DFT results

Crystal & Space group & System & Theory & Result & measured \\
\hline
K$_{2}$CdSnI$_{6}$ (potassium cadmium tin iodide) & R3, no. 146 & - & r2SCAN & theoretical smallest direct gap 1.954 eV & - \\
CO$_{2}$ & P4$_{2}$/mnm, no. 136 & under 3 GPa & optB88-vdW & theoretical smallest direct gap 7.128 eV & - \\
C$_{6}$H$_{16}$B$_{2}$Cl$_{4}$N$_{2}$ & P$\bar{1}$, no. 2 & - & r2SCAN+D3(BJ) & theoretical smallest direct gap 6.540 eV & - \\
MgGa$_{2}$O$_{4}$ (magnesium gallium oxide) & R3m, no. 160 & - & LDA & theoretical smallest direct gap 2.511 eV & - \\
C$_{14}$H$_{6}$Br$_{2}$O$_{2}$ & P$\bar{1}$, no. 2 & under 2 GPa & HSE06+D3(BJ) & theoretical smallest direct gap 2.045 eV & - \\
RbTlSc2Se4 & P-6m2 & on the lattice of RbTlSc2S4 & HSEsol & theoretical smallest direct gap 2.347 eV & - \\
HfKO$_{6}$TiY & F$\bar{4}$3m, no. 216 & - & QSGW & theoretical smallest direct gap 4.863 eV & - \\
C$_{3}$HfSi$_{2}$ & P3m1, no. 156 & under 6 GPa & HSE06 & theoretical smallest direct gap 2.054 eV & - \\
MgCdHg$_{2}$Se$_{4}$ (magnesium cadmium mercury selenide) & P$\bar{1}$, no. 2 & under biaxial strain of +2.4% in the (010) plane & HLE17 & theoretical smallest direct gap 1.682 eV & - \\
FeSi-type RuSi & P2$_{1}$3, no. 198 & under uniaxial strain of +2.4% in the [110] direction & HSE06 & theoretical smallest direct gap 0.825 eV; energy relative to the unstrained cell 7.560 meV/atom; uniaxial stress, positive in tension 7.759 GPa & unstrained RuSi (P213): band gap = 0.26 eV (electrical transport) \\
C$_{2}$H$_{12}$In$_{2}$N$_{2}$ & P2$_{1}$/c, no. 14 & - & B3PW91 & theoretical smallest direct gap 5.652 eV & - \\
GeMgN$_{2}$ & R$\bar{3}$m, no. 166 & under uniaxial strain of +1% in the [1$\bar{1}$00] direction & r2SCAN & theoretical smallest direct gap 3.472 eV & GeMgN2 (Pna21): band gap = 4.28 eV (film, optical transmittance) \\
C$_{2}$H$_{2}$N$_{6}$O$_{4}$ & P2$_{1}$/c, no. 14 & under 3 GPa & HSE06+D3(BJ) & theoretical smallest direct gap 4.762 eV & - \\
Ag$_{3}$F$_{7}$Ge & R3m, no. 160 & - & HSE06 & theoretical smallest direct gap 2.737 eV & - \\
Ga$_{5}$AlN$_{6}$ (gallium aluminum nitride) & Pmm2, no. 25 & - & HSE06 & theoretical smallest direct gap 3.321 eV & - \\
C$_{4}$H$_{8}$N$_{10}$S$_{8}$ & P$\bar{1}$, no. 2 & - & HSE06+D3(BJ) & theoretical smallest direct gap 2.021 eV & - \\
Zn3Hg2S4Te & Imm2 & +0.8% biaxial strain in the (001) plane & HSE06 & theoretical smallest direct gap 0.893 eV & - \\
OSeSi & P3$_{1}$, no. 144 & - & HSE06 & theoretical smallest direct gap 4.312 eV; hole mass (harmonic mean over directions) 0.921 m_e & - \\
Hg$_{4}$MgSeTe$_{4}$ & Imm2, no. 44 & - & HISS+SOC & theoretical smallest direct gap 0.509 eV; hole mass (harmonic mean over directions) 0.098 m_e & - \\
C$_{2}$H$_{6}$Zn & P2$_{1}$/c, no. 14 & lattice fixed to that of C$_{2}$H$_{6}$Cd & DD-RSH-CAM & theoretical smallest direct gap 7.436 eV & - \\
AsCsK$_{2}$O$_{4}$ & I$\bar{4}$2m, no. 121 & under uniaxial strain of +1% in the [110] direction & Hartree-Fock & theoretical smallest direct gap 13.31 eV & - \\
AlAsInP & Pmm2, no. 25 & - & QSGW & theoretical smallest direct gap 2.129 eV & - \\
C$_{6}$H$_{4}$F$_{4}$Br$_{2}$Bi$_{2}$ & P$\bar{1}$, no. 2 & - & r2SCAN+D3(BJ)-ATM & theoretical smallest direct gap 1.281 eV & - \\
BiCuSeTe & R3m, no. 160 & - & mBEEF & theoretical smallest direct gap 0.840 eV & - \\
C$_{6}$H$_{12}$Cl$_{2}$HgN$_{4}$S$_{3}$ & P$\bar{1}$, no. 2 & - & HSE06+D3 & theoretical smallest direct gap 3.444 eV & - \\
GaInP2 & P3m1 & - & PBEsol & theoretical smallest direct gap 0.653 eV & Ga0.5In0.5P (alloy, F-43m): band gap = 1.9 eV (298 K, direct, random alloy (disordered Ga/In)) \\
AgInS$_{2}$ (silver indium sulfide) & Pna2$_{1}$, no. 33 & - & RS-DDH & theoretical smallest direct gap 1.460 eV; median energy of the optical transitions 6.275 eV & band gap = 1.98 eV (300 K, polarized electroreflectance) \\
C$_{4}$H$_{9}$NO$_{2}$Se & P$\bar{1}$, no. 2 & - & evGW@r2SCAN & theoretical smallest direct gap 7.744 eV & - \\
LiLu$_{2}$NbO$_{6}$ (lithium lutetium niobium oxide) & P2$_{1}$/c, no. 14 & - & HISS+SOC & theoretical smallest direct gap 6.081 eV & - \\
Mg$_{2}$LaTaO$_{6}$ (magnesium lanthanum tantalum oxide) & R$\bar{3}$, no. 148 & under uniaxial strain of +1% in the [11$\bar{2}$0] direction & DD-RSH-CAM & theoretical smallest direct gap 7.085 eV & - \\
Cl$_{5}$P & P4/nmm, no. 129 & - & HSE06+D3(BJ) & theoretical smallest direct gap 2.563 eV & - \\
Ba$_{4}$Ta$_{2}$O$_{9}$ (barium tantalum oxide) & P6$_{3}$/m, no. 176 & - & PBEsol & theoretical smallest direct gap 4.113 eV & - \\